First-principles data

* CdInSbTe (No. 31): r2SCAN+rVV10 E_f -0.34 eV per atom
* Cu5Ag (No. 123): r2SCAN mass per unit volume 9.46 g/cm^3, decomposition energy (negative if stable) 61 meV atom⁻¹, E_coh 3.66 eV per atom, density of states at the Fermi level 0.29 per eV per atom
* Sr3SiO (No. 62): HSE06 theoretical band gap E_g 0.71 eV; vs lab value: band gap = 0.84 eV (powder, diffuse reflectance)
* (110) Ba10Bi4O3 surface (No. 139): r2SCAN electron work function 2.23 eV
* Sc2Pd3Si2 (Pbam): r2SCAN net magnetization 0.00 Bohr magnetons per atom
* GaAs: TASK theoretical band gap E_g 1.54 eV; vs lab value: band gap = 1.43 eV (bulk)
* CuNiMnO4 (Imma): r2SCAN+U with independent particles and r2SCAN+U's gap spread in the absorption edge across light polarizations 0.09 eV, independent-particle electronic dielectric constant 7.86, linear absorption coefficient at a wavelength of 589 nm 5.12 per μm, maximum theoretical power conversion efficiency (PCE) of a solar absorber layer 30 nm thick 8.91 %
* Fe11Co5 (No. 221): r2SCAN volume per atom 11.4 Å³ per atom
* Co2GaGe2 (No. 164): r2SCAN net magnetization 0.00 Bohr magnetons per atom
* BiBO3 (No. 14): MPB, on r2SCAN with the gap of HSE06 minimum center-to-center spacing of two waveguides at a wavelength of 532 nm 868 nm
* TaV2C (No. 63): the Boltzmann equation for a metal (on r2SCAN's electron-phonon coupling, with PBEsol's spin-orbit correction) electron λ_mfp (300 K, r2SCAN, any SOC correction applied) 10.4 nm, electron-phonon resistivity ρ_e-ph at T = 300 K 15.22 micro-ohm cm, r2SCAN square-wire resistivity ρ (w = 8 nm, T = 300 K, any SOC correction included) 35.0 micro-ohm cm, Drude relaxation time at 300 K (r2SCAN, with any spin-orbit correction) 21.1 fs, ratio of worst-direction to best-direction resistivity in r2SCAN, after any SOC correction 1.05, phonon-limited resistivity at 300 K along the most conductive direction (r2SCAN, with any spin-orbit correction) 14.83 micro-ohm cm
* (100) Ti5MnSb2 surface (No. 140): r2SCAN electron work function 4.00 eV
* Tb2NCl2 (No. 164): r2SCAN+D4 bulk elastic modulus 42 GPa
* Be2Ge2Sb3P (No. 5): HSEsol theoretical band gap E_g 0.52 eV
* Ag2GeS3 (No. 14): r2SCAN G-modulus 13 GPa, E-modulus 35 GPa
* Hf3AlC4 (No. 221): r2SCAN width of the energy window where the principal components of Re ε differ in sign 0.00 eV, chroma in the L*a*b* color space 6, CIE 1976 lightness (L*) 70, CIE a* 3, colour coordinate b* 5, minimum ħω_p over polarizations 4.63 eV
* orthorhombic YCoO3: HSE06 HSE06 maximum zone-center phonon frequency without the non-analytical term correction 704 cm⁻¹, HSE06-calculated scattering efficiency S of the strongest Raman band above 50 cm⁻¹ 83.1 10⁻⁹ per cm and steradian, HSE06 Raman efficiency summed over all non-longitudinal modes above 50 cm⁻¹ 285.3 10⁻⁹ per cm and steradian, integrated intensity of the strongest Raman mode normalized to the total spectral area, calculated with HSE06 29 %
* Cd4OS3 (P-43m): HSE06 300 K lattice thermal conductivity (LTC) along a from the Peierls–Boltzmann equation using HSE06 8.02 W m⁻¹ K⁻¹, κ_ph,b (300 K, HSE06 BTE) 8.02 W m⁻¹ K⁻¹, phonon thermal conductivity along c at 300 K from Boltzmann transport calculations with the HSE06 hybrid functional 8.02 W m⁻¹ K⁻¹, thermal-conductivity-weighted median phonon mean free path at 300 K from HSE06 BTE calculations 96.9 nm, directionally averaged lattice thermal conductivity κ_L of the isotopically pure crystal at 300 K from the HSE06 phonon BTE 8.27 W m⁻¹ K⁻¹, 4-phonon scattering normalised by total scattering for heat-transporting modes at 300 K (phonon Boltzmann equation, HSE06 hybrid DFT) 24.3 %
* Ba4Zn3Ga5 (No. 187): r2SCAN, for the best-conducting or the mean polarisation (remark: above a zero of ε1 at 2.41 eV that is too damped to count) lowest plasmon energy ħω_p (highest-conductivity or averaged polarization) 9.88 eV
* (011) Er2GeSi2 surface (No. 71): r2SCAN (remark: perhaps lowered by a distortion) surface formation energy 0.92 J m⁻²
* URuSb2 (No. 129): r2SCAN TD-DFT optical penetration depth δ_p at λ = 30.4 nm 21.7 nm, TD-DFT optical penetration depth δ_p at λ = 58.4 nm 19.5 nm, TDDFT reflectance at 30.4 nm 0.53 %, TDDFT reflectance at 58.4 nm 3.3 %
* beta-Ag2MoO4: r2SCAN+rVV10 mass per unit volume 6.32 g/cm^3, decomposition energy (negative if stable) -17 meV atom⁻¹, E_coh 4.72 eV per atom; vs lab value: density = 6.18 g/cm³
* Mg2HgTe3 (No. 44), temperature: 300: r2SCAN+rVV10 r2SCAN Boltzmann-transport lattice thermal conductivity κ_l along the best-conducting direction at 300 K 2.10 W m⁻¹ K⁻¹, direction-averaged phonon thermal conductivity of the isotopically pure crystal at 300 K from the Boltzmann transport equation with r2SCAN 1.72 W m⁻¹ K⁻¹, four-phonon scattering fraction for heat-carrying modes at 300 K from the Boltzmann transport equation with r2SCAN 27.1 %, κ-weighted median phonon MFP (r2SCAN, BTE, 300 K) 76.3 nm, lattice thermal conductivity along the a axis at 300 K from the Boltzmann transport equation with r2SCAN 2.10 W m⁻¹ K⁻¹, BTE-calculated b-direction phonon thermal conductivity κ_ph at 300 K in r2SCAN 1.42 W m⁻¹ K⁻¹
* Bi2Si3O9 (No. 176): r2SCAN+rVV10 bulk elastic modulus 67 GPa